Simulation summary

cubic zinc telluride / PET-MAD-S 1.6 (machine-learned potential) / atomic volume 28.5 Å³/atom [measured: volume = 28.08 Å³/atom (diffraction)]
bulk Janus 3R-MoSSe, uniaxial [11-20] strain of +2% / GFN1-xTB (tight binding) / atomic volume 18.9 Å³/atom
tetragonal SmSbTe [P4/nmm], (110) plane strained biaxially by +3% / MACE-MPA-0 (machine-learned potential) / atomic volume 31.0 Å³/atom
D03 Fe<sub>3</sub>Ni, P = 9 GPa / DFT (PBEsol) / atomic volume 10.7 Å³/atom